Formula, Symmetry, System, lab value, Theory, Remark, Computed lowest direct bandgap [eV]
KSeO2F, P21/m, -, -, r2SCAN meta-GGA, -, 3.870
WCl6, R-3, at 8 GPa, -, HSE06+D3, -, 2.139
2H-CuAlO2, P63/mmc, at 4 GPa, -, TASK, -, 3.291
post-perovskite calcium stannate, -, -2% uniaxial deformation along [100], -, DFT (PBEsol), -, 2.750
RbPbTlBr6, "P312, no. 149", biaxially strained by -0.75% in the (11-20) plane, -, TASK, -, 2.144
hafnia (HfO2), "C2/m, no. 12", -, HfO2 (phase not stated): smallest direct gap = 5.9 eV, r2SCAN meta-GGA, -, 5.794
Cs2SnP2, "Ibam, no. 72", -, -, DFT (PBEsol), -, 1.602
wurtz-stannite Ag2CdSiS4, -, -, "band gap = 2.56 eV (powder, diffuse reflectance)", PBE0-1/3, -, 3.567
CrSi2, Fddd, +3% biaxial strain in the (001) plane, unstrained CrSi2 (P6222): smallest direct gap = 0.67 eV (optical absorption), AM05, doubtful: the gap is so narrow that the bands may be crossed or inverted, 0.597
barium metatantalate (BaTa2O6), "P-31m, no. 162", biaxially strained by -0.8% in the (0001) plane, "unstrained BaTa2O6 (tetragonal, P4/mbm): band gap = 3.8 eV", DFT-LDA, -, 4.469
InBNP, R3m, at 5 GPa, -, WC, doubtful: the gap is so narrow that the bands may be crossed or inverted, 0.062
zinc-blende BP, F-43m, -3.6% biaxial strain in the (111) plane, "BP (F-43m): smallest direct gap = 4.25 eV (film, photo- and electroreflectance)", evGW0@PBEsol, -, 3.780